Ag4SiGeTe6 (Cm); r2SCAN+rVV10; volume 30.4 Å³/atom
Nb2CuS5O (#1), +1.5% uniaxial strain along [010]; HSE06 hybrid DFT; volume 21.7 Å³/atom
ordered In0.5Al0.5P (#115), -3% biaxial strain in the (100) plane; GGA-PBEsol; volume 21.9 Å³/atom
VTaSi2SbP (#99); BEEF-vdW; volume 16.0 Å³/atom
CoMnSi4 (#123); GGA-PBEsol; volume 12.5 Å³/atom
Pt2Cr (#71); SG4 (remark: not the ground state; doubtful); volume 13.7 Å³/atom
SnIn2I4 (#12), at 2 GPa; r2SCAN meta-GGA; volume 36.4 Å³/atom
Nb2O5 (C2/m), +3% uniaxial strain along [001]; r2SCAN meta-GGA; volume 17.7 Å³/atom; vs observed: unstrained Nb2O5 (C2/m): volume 14.64 Å³/atom (diffraction)
Pd4Al3 (Immm); r2SCAN meta-GGA; volume 14.6 Å³/atom
Mn2CoZn (P4mm), at 10 GPa; r2SCAN meta-GGA; volume 11.8 Å³/atom
Au5Sn (R32), +1.5% uniaxial strain along [0001]; r2SCAN+D3(BJ)-ATM+SOC; volume 18.1 Å³/atom; vs observed: unstrained Au5Sn (R32): volume 17.88 Å³/atom (diffraction)
ordered Sn0.5Si0.5O2 (#65); OFR2; volume 9.9 Å³/atom
In2Au2MgSr (#164); DFT-LDA; volume 22.9 Å³/atom
cubic ZrO2 (Fm-3m); r2SCAN meta-GGA; volume 11.0 Å³/atom; vs observed: volume 11.34 Å³/atom (diffraction)
Ga2NAs (P3m1), -1% biaxial strain in the (0001) plane; HSE06 hybrid DFT; volume 16.5 Å³/atom
BiInS2 (#12); GGA-PBEsol; volume 25.4 Å³/atom
Al6CuRu (#225); DFT-LDA; volume 13.9 Å³/atom
Pd2RuMg (#123); rVV10; volume 15.6 Å³/atom
ordered In0.75Ga0.25Se0.5S0.5 (#8), at 3 GPa; DFT-LDA; volume 21.2 Å³/atom
ordered Mg0.75Zn0.25O (#156); BLYP; volume 12.6 Å³/atom
Pb2SrTl2Se4 (#12); r2SCAN meta-GGA; volume 32.8 Å³/atom
Al4Au5PtCa2 (#65); r2SCAN meta-GGA; volume 19.1 Å³/atom
RbNa2TeF (P4/mmm); GGA-PBEsol; volume 25.5 Å³/atom
Sc2C (#186); r2SCAN+D3(BJ); volume 17.5 Å³/atom